Simulation summary

NaFeSe$_{2}$O$_{8}$ (space group C2/m) by DFT-HSE06 → band gap narrowing due to parallel spin alignment (HSE06) 0.36 eV, FM-state bandgap (HSE06) 3.27 eV
ReHgCl$_{6}$ (space group P$\bar{3}$1c) by r²SCAN+rVV10 → maximum local moment m$_{max}$ 1.75 Bohr magnetons, magnetization 0.00 T, FM stabilisation energy against the most favourable competing order -42 meV per magnetic atom
CuCsCl$_{3}$ (space group R$\bar{3}$) by r²SCAN+rVV10 → cell volume per atom 39 Å3/atom [observed: CuCsCl3 (P6122): volume 26.94 Å³/atom (diffraction)]
CaO$_{4}$ (space group P4$_{2}$/mnm) by DFT-r2SCAN → cell volume per atom 15 Å3/atom
PtNiO$_{2}$ (space group R$\bar{3}$m) by DFT-r2SCAN → mass per unit volume 11.15 g cm⁻³, decomposition energy (negative if stable) -87 meV per atom, cohesion energy 4.93 eV atom⁻¹, total DOS at the Fermi energy 0.41 per eV per atom
SnCs$_{2}$S$_{2}$ (space group C2/m) by DFT-r2SCAN → enthalpy of formation -1.1 eV atom⁻¹
Rh$_{2}$NaSb$_{2}$ (space group I4/mmm) by DFT-r2SCAN → compression modulus 39 GPa
YP (space group F$\bar{4}$3m) by DFT-HSE06 → calculated E$_{g}$^dir 2.37 eV, mass per unit volume 3.21 g cm⁻³, decomposition energy (negative if stable) 573 meV per atom [observed: YP (Fm-3m): band gap 1.0 eV, density 4.32 g/cm³ (X-ray)]
Ga$_{3}$CuCo (space group P4mm) by DFT-r2SCAN → net magnetic moment μ 0.0 Bohr magnetons per atom
TaSc$_{2}$LiC$_{2}$ (space group P6$_{3}$/mmc), ISPIN = 1 by DFT-r2SCAN → enthalpy of formation -0.6 eV atom⁻¹
AlSbO4 (space group P21/c) by DFT-PBE → net magnetic moment μ 0.0 Bohr magnetons per atom
Zn$_{2}$Mn$_{3}$Li$_{2}$As$_{4}$ (space group I$\bar{4}$2m) by r²SCAN+rVV10 → enthalpy of formation -0.5 eV atom⁻¹